Computed values

## ordered Si₀.₅Ge₀.₅O₂ (space group P222₁, no. 17), superlattice, 2/2 stacking
PBEsol+D3 results
volume: 13.8 Å³ per atom

## BaPdGa₃ (space group I4mm, no. 107)
DFT-PBEsol results
volume: 21.3 Å³ per atom

## Mg4SeTe3 (space group R3m)
PBEsol+D3(BJ)+U results
volume: 30.3 Å³ per atom

## YScIn₂N₄ (space group Pmm2, no. 25), -2% uniaxial deformation along [001]
DFT-PBEsol results
volume: 12.5 Å³ per atom

## Sc2ZrGa (space group Pmm2)
OFR2 results
volume: 20.8 Å³ per atom

## LaFe₂Ge₂ (space group I4/mmm, no. 139), +1.6% uniaxial deformation along [100]
MACE-MPA-0 (machine-learned potential) results
volume: 17.9 Å³ per atom

## MgScRh4 (space group F-43m)
r2SCAN+rVV10 results
volume: 15.9 Å³ per atom

## LaFeGe₃ (space group I4mm, no. 107)
DFT-PBEsol results
volume: 18.3 Å³ per atom
experiment: volume 19.01 Å³/atom (295 K, diffraction)

## BeCd₂ZnTe₄ (space group R3m, no. 160), ε_biax = +1% in the (0001) plane
DFT-r2SCAN results
volume: 30.7 Å³ per atom

## Ba₂Sr₂Ag (space group P4/mmm, no. 123)
AM05 results
volume: 47.7 Å³ per atom

## ordered In₀.₂₅Ga₀.₇₅As₀.₅Sb₀.₅ (space group Amm2, no. 38)
PET-MAD-S 1.6 (machine-learned potential) results
volume: 27.3 Å³ per atom

## Hf2Mn2Al3 (space group P6/mmm)
DFT (LDA) results
remark: not the ground state
volume: 15.0 Å³ per atom

## Ir, ε_biax = +0.8% in the (111) plane
r2SCAN+D3(BJ) results
volume: 14.2 Å³ per atom
experiment: unstrained Ir (Fm-3m): volume 14.15 Å³/atom (diffraction)

## PdMgF₆ (space group R-3, no. 148)
PET-OMAD-S (machine-learned potential) results
volume: 12.3 Å³ per atom
experiment: volume 12.06 Å³/atom (diffraction)

## MgBe₂SeS₂ (space group Cc, no. 9), -2.4% uniaxial deformation along [001]
DFT-r2SCAN results
volume: 17.7 Å³ per atom

## HfIrGa₅ (space group P4/mmm, no. 123)
PET-OMat-S (machine-learned potential) results
volume: 17.4 Å³ per atom